{"compound": "interface of β-Al0.25Ga1.75O3 with β-Al1.25In0.5Ga0.25O3, coherently strained to (010)-oriented β-Al1.25In0.5Ga0.25O3", "method": "a dielectric-dependent hybrid + SOC", "remark": "this method failed a lab check: barrier for holes", "hole barrier from the first layer into the second [eV]": 0.188}
{"compound": "cubic YMg(100)/cubic ZnS(100), coincidence cell 2", "method": "r2SCAN+rVV10 with HSE06 band edges", "remark": "this method failed a lab check: a barrier's change between two metals on one substrate", "electron barrier [eV]": 1.02, "hole barrier [eV]": 2.39}
{"compound": "Mn4Fe10AlB4", "space_group": "P-4m2, No. 115", "method": "r²SCAN", "volume [Å³ per atom]": 10.2}
{"compound": "B2 SmRh(100)/β-Li3Sb(100)", "method": "r2SCAN+rVV10 with HSE06 band edges", "remark": "this method failed a lab check: a barrier's change between two metals on one substrate; 4f levels left out", "electron barrier [eV]": 0.597, "hole barrier [eV]": 0.432}
{"compound": "LaGaO3/Ba0.5Sr0.5TiO3 on Ba0.5Sr0.5TiO3(001)", "method": "a dielectric-dependent hybrid + SOC", "remark": "this method failed a lab check: barrier for electrons", "electron barrier from the first layer into the second [eV]": -1.98}
{"compound": "Fm-3m PrH2(111) on I4/mmm Sr2ZnN2(110)", "method": "r2SCAN+rVV10", "shortest distance across [Å]": 2.09, "interface dipole [eV]": 0.725}
{"compound": "cubic LaTe(100)/cubic Sc2O3(100) interface", "method": "r2SCAN+rVV10", "remark": "this method failed a lab check: work of separation", "work of separation [J/m²]": 1.48}
{"compound": "zircon-type HfSiO4(100)/cubic InAs(110) interface", "method": "r2SCAN+rVV10", "work of separation [J/m²]": 0.899, "shortest distance across [Å]": 2.26, "interface dipole [eV]": 0.0853}
{"compound": "F-43m CuI(110) on Pbam PbZrO3(100), fit 2", "method": "r2SCAN+rVV10 with HSE06 band edges", "valence offset (film less substrate) [eV]": 0.718, "conduction offset (film less substrate) [eV]": -0.260}
{"compound": "body-centered cubic K(110)/cubic CdF2(110) interface, coincidence cell 2", "method": "r2SCAN+rVV10", "remark": "this method failed a lab check: work of separation", "work of separation [J/m²]": 1.77}
{"compound": "film of cubic PbSe(100) on rutile-type CoF2(100)", "method": "r2SCAN+rVV10 with HSE06 band edges", "valence offset (film less substrate) [eV]": 3.08, "conduction offset (film less substrate) [eV]": -1.58}
{"compound": "cubic NaF(100)/β-SiB3(100) interface", "method": "r2SCAN+rVV10", "work of separation [J/m²]": 0.507, "shortest distance across [Å]": 1.48, "interface dipole [eV]": -2.52}
{"compound": "hexagonal MoTe2(0001)/orthorhombic Al2TiO5(010) interface", "method": "r2SCAN+rVV10", "work of separation [J/m²]": 0.366, "shortest distance across [Å]": 3.09, "interface dipole [eV]": -0.234}
{"compound": "Lu2Nb4Ga3C3", "space_group": "Cmcm, No. 63", "system": "(110) surface", "method": "r²SCAN", "surface energy [J/m²]": 2.14}
{"compound": "amorphous HfO2 with a Rh overlayer", "method": "r²SCAN", "remark": "a learned potential made the glass; this method failed a lab check: effective work function on HfO₂", "effective work function [eV]": 4.67}
{"compound": "tetragonal PbClF(001)/tetragonal ThOSe(001) interface", "method": "r2SCAN+rVV10", "work of separation [J/m²]": 0.721, "shortest distance across [Å]": 3.15, "interface dipole [eV]": -0.299}
{"compound": "cubic HfC(100)/hexagonal AlN(11-20) interface", "method": "r2SCAN+rVV10", "remark": "this method failed a lab check: work of separation", "work of separation [J/m²]": 1.28}
{"compound": "P42/mnm MgF2(110) on Pnma SrZnO2(001)", "method": "r2SCAN+rVV10 with HSE06 band edges", "valence offset (film less substrate) [eV]": -3.78, "conduction offset (film less substrate) [eV]": 2.00}
{"compound": "P63mc CdSe(11-20) on P43212 ZnP2(001)", "method": "r2SCAN+rVV10", "work of separation [J/m²]": 1.08, "shortest distance across [Å]": 2.42, "interface dipole [eV]": 0.366}
{"compound": "film of tetragonal AlInP2(100) [zincblende (110)] on tetragonal Ga2Te5(121)", "method": "r2SCAN+rVV10 with HSE06 band edges", "valence offset (film less substrate) [eV]": -0.438, "conduction offset (film less substrate) [eV]": 0.254}
{"compound": "film of monoclinic InGa3N4(010) [wurtzite (11-20)] on tetragonal AlInAs2(100) [zincblende (110)]", "method": "r2SCAN+rVV10 with HSE06 band edges", "valence offset (film less substrate) [eV]": -1.04, "conduction offset (film less substrate) [eV]": -0.254}
{"compound": "Pmc21 ScAlN2(010) [wurtzite (10-10)] on R-3c Al2O3(01-12)", "method": "r2SCAN+rVV10", "work of separation [J/m²]": 2.22, "shortest distance across [Å]": 2.05, "interface dipole [eV]": -1.68}
{"compound": "interface of In0.5Ga0.5As with In0.5Al0.5As, coherently strained to (001)-oriented InP", "method": "HSE06 + SOC", "electron barrier from the first layer into the second [eV]": 0.501, "hole barrier from the first layer into the second [eV]": 0.276, "calculated first layer's gap [eV]": 0.652, "calculated second layer's gap [eV]": 1.43}
{"compound": "D019 ZrNi3", "space_group": "P63/mmc", "system": "compare: elements", "measured": "volume 13.27 Å³/atom (diffraction)", "method": "DFT-LDA", "volume in LDA [Å³ per atom]": 12.24, "formation energy in LDA [eV per atom]": -0.515}
{"compound": "orthorhombic GdScO3(100)/monoclinic LaTaO4(100) interface", "method": "r2SCAN+rVV10", "work of separation [J/m²]": 1.53, "shortest distance across [Å]": 2.31, "interface dipole [eV]": 0.567}
{"compound": "ZrO2(001) (tetragonal zirconia type)–W(110) interface", "method": "r2SCAN+rVV10 with HSE06 band edges", "electron barrier [eV]": 1.59}
{"compound": "film of tetragonal MgF2(110) on orthorhombic YF3(010)", "method": "r2SCAN+rVV10 with HSE06 band edges", "valence offset (film less substrate) [eV]": 0.118, "conduction offset (film less substrate) [eV]": -0.565}
{"compound": "film of L-Mg2NF(101) on monoclinic LaTaO4(001)", "method": "r2SCAN+rVV10 with HSE06 band edges", "valence offset (film less substrate) [eV]": 2.55, "conduction offset (film less substrate) [eV]": 1.22}
{"compound": "trigonal CaMg2N2(0001)/rhombohedral RbHoSe2(0001) interface, coincidence cell 2", "method": "r2SCAN+rVV10", "work of separation [J/m²]": 0.155, "shortest distance across [Å]": 3.45, "interface dipole [eV]": 0.433}
{"compound": "interface of Si0.1875Ge0.8125 with Si0.3125Ge0.6875, coherently strained to (001)-oriented Ge", "method": "HSE06 + SOC", "electron barrier from the first layer into the second [eV]": -0.142, "hole barrier from the first layer into the second [eV]": 0.0714, "calculated first layer's gap [eV]": 0.824, "calculated second layer's gap [eV]": 0.753}
{"compound": "cubic Laves phase PrMg2(100)/cubic SrS(100) interface", "method": "r2SCAN+rVV10", "remark": "this method failed a lab check: work of separation", "work of separation [J/m²]": 0.992}
{"compound": "monoclinic Cu2SnS3(010)/cubic GeTe(110) interface", "method": "r2SCAN+rVV10", "work of separation [J/m²]": 0.606, "shortest distance across [Å]": 2.36, "interface dipole [eV]": 0.187}